Computed values

rock-salt NaBr (space group Fm-3m) | LAK | heat of formation: -1.81 eV/atom [experimental value: formation enthalpy -361 kJ/mol (cubic, 298 K)]
Zn2MoO4(SeO3) (space group P21) | PBE+U | average volume per atom: 15.1 A^3/atom [experimental value: volume 13.87 Å³/atom (293 K, diffraction)]
ilmenite cobalt metatitanate, geometry optimized at the r²SCAN+U level | TASK | theoretical minimum direct band gap: 1.10 eV
1T-chromium ditelluride | r2SCAN0 | heat of formation: -0.39 eV/atom
lanthanum orthoferrite perovskite (space group Pnma), geometry optimized at the r²SCAN+U level | r2SCANh | theoretical band-gap energy: 3.12 eV
KF (space group Fm-3m) | r2SCANh | heat of formation: -2.94 eV/atom [experimental value: formation enthalpy -568.7 kJ/mol (298 K, thermochemical table)]
LaCoGe3 (space group I4mm) | RPBE | magnetic moment: 0.00 μB/atom
Ni31Si12 (space group P321) | r2SCAN+rVV10 | C33: 344 GPa | C44: 67.3 GPa | C66: 81.5 GPa